Task: estimate the DFT-LDA result for intermetallic V3Rh [Pm-3n] (remark: doubtful: the average over energy may be far from the value at the Fermi level itself, and can even change the other way).
Answer: density of states N(E) averaged over approximately E_F ± 0.2 eV 0.783 states/eV per atom

Q: What does HSE give for B11 CuTi (remark: without LO-TO splitting)?
A: The ω_max(Γ) is 320 1/cm.

Q: What does GGA-PBEsol give for the indium aluminum gallium selenide In2AlGaSe4 [I-42m]?
A: The lowest Γ-point phonon frequency excluding acoustic modes (imaginary reported as negative) is -37.76 1/cm.

Q: What does HSE give for the lanthanum gold antimonide La2Au3Sb [Pmm2]?
A: The density of states N(E) averaged over approximately E_F ± 0.2 eV is 0.362 states/eV per atom.

Q: What does BEEF-vdW give for the zirconium sulfide ZrS2 [P63mc] (remark: without LO-TO splitting)?
A: The ω_max(Γ) is 336 1/cm.
Experiment gives ZrS2 (1T trigonal (phase I), P-3m1) a highest zone-centre phonon of 332.7 cm⁻¹ (powder, Raman scattering).

Task: estimate the GGA-PBEsol result for intermetallic WIrCu [P4/nmm].
Answer: density of states N(E) averaged over approximately E_F ± 0.2 eV 0.678 states/eV per atom, G_Hill 107.3 GPa, polycrystalline Young's modulus (Hill) 283.5 GPa, elastic stiffness coefficient c11 483.6 GPa, elastic stiffness coefficient c12 133.3 GPa and elastic stiffness coefficient c13 215.8 GPa

Task: estimate the HSE result for Al3B2As5 [Imm2].
Answer: calculated electronic band gap 1.24 eV

Task: estimate the PET-OMAD-S (machine-learned potential) result for ramsdellite-type TiO2 (at p = 10 GPa) (remark: without LO-TO splitting).
Answer: ω_max(Γ) 915 1/cm
As measured, TiO2 (rutile, P42/mnm) at ambient pressure has a highest zone-centre phonon of 826 cm⁻¹ (Raman-active B2g mode).

Task: estimate the GGA-PBEsol result for the molybdenum copper boride Mo2CuB2 [Immm].
Answer: longitudinal acoustic velocity (polycrystalline average) 7.656 km/s, speed of sound (shear waves, polycrystal) 4.360 km/s and Debye characteristic temperature from elastic data 662.7 K

Task: estimate the MACE-MPA-0 (machine-learned potential) result for intermetallic Ti3Cu [Fm-3m].
Answer: lowest Γ-point phonon frequency excluding acoustic modes (imaginary reported as negative) 138.9 1/cm

Q: What does PET-OMAD-S (machine-learned potential) give for intermetallic Sc2PdAg [P4/mmm]?
A: The formation enthalpy is -0.61 eV per atom.

Task: estimate the PET-OMat-S (machine-learned potential) result for TaTi2Fe3Co3Si3 [Imm2].
Answer: incompressibility 217 GPa

Q: What does GW (G0W0 from HSE06) give for Sn3SeS5 [P3m1] (+1.5% biaxial strain in the (0001) plane)?
A: The calculated minimum direct band gap is 2.341 eV.

Q: What does GGA-PBEsol give for the niobium molybdenum arsenide NbMoAs2 [Imm2]?
A: The electrical resistivity at 300 K is 24.4 micro-ohm cm.

Task: estimate the HSE result for intermetallic HfTiZrSn [P4mm] (in the HfTiNbSn lattice).
Answer: calculated electronic band gap 0.00 eV

Q: What does CAM-B3LYP give for RuPbTeO6 [P312] (at p = 10 GPa)?
A: The maximum atom-resolved spin moment is 1.307 μ_B.

Q: What does EAM (force field) give for PdPtAuCu2 [Cm] (at 5 GPa) (remark: without LO-TO splitting)?
A: The ω_max(Γ) is 213 1/cm.

Q: What does r²SCAN+D3(BJ) give for CuC2N3 [Cmcm]?
A: The average electron effective mass is 0.37 mₑ.

Task: estimate the DD-r²SCANH result for Be3HgS3Se [R3m] (+2% [11-20] uniaxial strain).
Answer: calculated minimum direct band gap 2.667 eV

Task: estimate the HSE result for Eu2O2Se [P-3m1] (-2% [11-20] uniaxial strain) (remark: doubtful).
Answer: calculated electronic band gap 0.84 eV

Q: What does HSE give for the lithium copper carbide LiCuC2 [P4/mmm]?
A: The lowest Γ-point phonon frequency excluding acoustic modes (imaginary reported as negative) is 180.8 1/cm.

Q: What does SG4 give for Sr2LiPO [P4/mmm]?
A: The calculated electronic band gap is 0.00 eV.

Task: estimate the HSEsol result for the silver indium tin antimonide Ag2InSnSb2 [R3m] (-1.5% [0001] uniaxial strain).
Answer: density of states N(E) averaged over approximately E_F ± 0.2 eV 0.280 states/eV per atom, strain-induced change in total energy 0.610 meV/atom and uniaxial tensile stress (negative in compression) -0.519 GPa

Task: estimate the revTPSS result for Ca4Bi2O [I4/mmm].
Answer: calculated minimum direct band gap 1.161 eV